{"formula": "magnesium silver zinc telluride (MgAgZn₂Te₄)", "sg": "Ama2", "case": "lattice parameters set to MgAgZn₂Se₄ values", "xc": "PBEsol", "Debye temperature derived from elastic moduli [K]": 188.2}
{"formula": "Au2InBi2", "sg": "P21/m", "case": "+0.8% biaxial strain in the (100) plane", "xc": "SevenNet-0 (machine-learned potential)", "remark": "doubtful: it relaxed to a cell whose proportions differ from the given one's by over 8%", "strain-induced change in total energy [meV/atom]": 0.353, "average of the two in-plane principal stresses (tension taken as positive) [GPa]": 0.273}
{"formula": "NbP6O12", "sg": "R-3", "case": "+1.2% biaxial strain in the (0001) plane", "xc": "r²SCAN+D3(BJ)", "V/N [Å³/atom]": 15}
{"formula": "MnTa3B4", "sg": "Pmm2", "xc": "r2SCAN", "formation enthalpy [eV atom⁻¹]": -0.7}
{"formula": "C24H15BiF6O8S8", "sg": "P-1", "xc": "r²SCAN+D3(BJ)", "formation enthalpy [eV atom⁻¹]": -0.5}
{"formula": "W₄V₂C₃N₃", "sg": "P3m1", "xc": "HSE06", "electronic density of states near the Fermi level (within about 0.4 eV) [states/eV per atom]": 0.179}
{"formula": "CdBi2O6", "sg": "C2/m", "xc": "MACE-MPA-0 (machine-learned potential)", "minimum optical phonon frequency ω_min at the Γ point (imaginary modes negative) [cm⁻¹]": 73.03}
{"formula": "intermetallic WPt₇", "sg": "I4/mmm", "xc": "EAM (force field)", "C44 [GPa]": 65.29, "polycrystalline Poisson's ratio ν (Hill average)": 0.408, "longitudinal wave velocity of the polycrystalline aggregate [km s⁻¹]": 3.821, "transverse wave speed cT in a polycrystalline solid [km s⁻¹]": 1.505, "Debye temperature derived from elastic moduli [K]": 204.0}
{"formula": "lead vanadium sulfide (PbVS₃)", "sg": "Cmc2₁", "xc": "r2SCAN", "average electron effective mass [m0]": 0.48}
{"formula": "intermetallic AuCu₄Ni₂", "sg": "P-1", "xc": "PBEsol", "electronic density of states near the Fermi level (within about 0.2 eV) [states/eV per atom]": 0.531, "G_Hill [GPa]": 58.79, "E_Hill [GPa]": 159.6, "polycrystalline Poisson's ratio ν (Hill average)": 0.357, "longitudinal wave velocity of the polycrystalline aggregate [km s⁻¹]": 4.827, "transverse wave speed cT in a polycrystalline solid [km s⁻¹]": 2.274}
{"formula": "uranium rhenium boride (UReB₃)", "sg": "P6₃/mmc", "case": "+3.6% (0001) biaxial strain", "lab value": "unstrained UReB3 (P63/mmc): volume 11.40 Å³/atom (diffraction)", "xc": "r2SCAN", "V/N [Å³/atom]": 12}
{"formula": "HgSiSe", "sg": "P3m1", "case": "at a pressure of 3 GPa", "xc": "PBEsol", "relative change in volume ΔV/V0 [%]": -5.469}
{"formula": "Mg6GaAl", "sg": "P4/mmm", "xc": "PET-OMAD-S (machine-learned potential)", "compression modulus [GPa]": 41}
{"formula": "intermetallic Zr₂Pd₂InBi", "sg": "I-42d", "xc": "PBEsol", "Debye temperature derived from elastic moduli [K]": 286.4}
{"formula": "CuTa₂CS₂", "sg": "P3m1", "xc": "r2SCAN", "V/N [Å³/atom]": 15}
{"formula": "intermetallic Sc₂FeGa₄Sn₂", "sg": "I4/mmm", "xc": "MACE-MPA-0 (machine-learned potential)", "V/N [Å³/atom]": 19}
{"formula": "intermetallic BaBi₂", "sg": "P2₁/m", "xc": "r2SCAN", "formation enthalpy [eV atom⁻¹]": -0.8}
{"formula": "NiAgPd2In2", "sg": "P3m1", "xc": "PBEsol", "V/N [Å³/atom]": 16}
{"formula": "intermetallic Co₅Ni₇", "sg": "Cmmm", "xc": "PBEsol", "minimum optical phonon frequency ω_min at the Γ point (imaginary modes negative) [cm⁻¹]": 120.7}
{"formula": "intermetallic Ag₇Zn₃", "sg": "C2/m", "case": "-1% (001) biaxial strain", "xc": "SOGGA11", "electronic density of states near the Fermi level (within about 0.2 eV) [states/eV per atom]": 0.249}
{"formula": "strontium calcium arsenide (SrCaAs₄)", "sg": "C2/m", "xc": "HSE06", "formation enthalpy [eV atom⁻¹]": -0.7}
{"formula": "D022 Pt₃V", "lab value": "saturation moment per atom 0.025 μB (4.2 K, high-field magnetization to 150 kOe)", "xc": "OFR2", "total magnetic moment per atom [μB/atom]": 0.2}
{"formula": "lead lanthanum oxide (PbLa₂O₄)", "sg": "Fd-3m", "xc": "PBEsol", "computed band gap [eV]": 2.8}
{"formula": "SrCaPb2Te4", "sg": "Imma", "case": "Imma order with 62% unlike pairs", "xc": "r2SCAN", "formation enthalpy [eV atom⁻¹]": -1.2}